PBEsol predicts that Hf₃ScAs₂ (space group P4̄m2, tetragonal) has a volume of 18.4 Å³ per atom.

PBEsol gives HfTa2CrC3 (space group R3m) a volume of 11.6 Å³ per atom.

r2SCAN gives Cd₂Mg₄S₅Se (space group P3m1, trigonal) a volume of 24.1 Å³ per atom.

rev-vdW-DF2 predicts that Ge₃Cl₂Br₄ (space group P3̄m1, trigonal) (+3.6% biaxial strain in the (0001) plane) has a volume of 29.2 Å³ per atom.

PBEsol gives CsKPH₅ (space group Cm, monoclinic) a volume of 17.8 Å³ per atom.

r2SCAN+D3(BJ) gives C₁₃H₁₀N₄O₅ (space group C2, monoclinic) a volume of 9.5 Å³ per atom. When it is measured, the volume is 9.89 Å³/atom (120 K, diffraction).

r2SCAN+SOC gives UReB₃ (space group P6₃/mmc, hexagonal) (+1.6% uniaxial strain along [11-20]) a volume of 11.4 Å³ per atom. When unstrained UReB3 (P63/mmc) is measured, the volume is 11.40 Å³/atom (diffraction).

PET-OMAD-S (machine-learned potential) gives stannite silver zinc tin sulfide a volume of 22.3 Å³ per atom.

HSE06+D3(BJ) gives WMo₂SnSe₈ (space group P3m1, trigonal) a volume of 20.0 Å³ per atom.

PBEsol gives CdHg3Zn4Se8 (space group P3m1) (-0.8% biaxial strain in the (10-10) plane) a volume of 25.2 Å³ per atom.

SevenNet-0 (machine-learned potential) predicts that CaCoNiSi₂ (space group I4̄m2, tetragonal) has a volume of 15.2 Å³ per atom.

PBEsol predicts that Pd₄NiAgIn₆ (space group I4/mmm, tetragonal) has a volume of 17.1 Å³ per atom.

r2SCAN gives Sr3FeBi2O9 (space group P-3m1) a volume of 14.2 Å³ per atom.

PET-OMAD-S (machine-learned potential) predicts that Sn₃SeTe₂ (space group P3̄m1, trigonal) has a volume of 29.3 Å³ per atom.

PBEsol predicts that C15 NbCr2 (space group Fd-3m) (at 4.5 GPa) has a volume of 13.3 Å³ per atom. In the lab, NbCr2 (Fd-3m) at ambient pressure shows a volume of 14.13 Å³/atom (diffraction).

MACE-MPA-0 (machine-learned potential) predicts that Al2SiO5 (space group Cmcm) has a volume of 9.5 Å³ per atom. As measured, Al2SiO5 (P-1) has a volume of 9.19 Å³/atom (diffraction).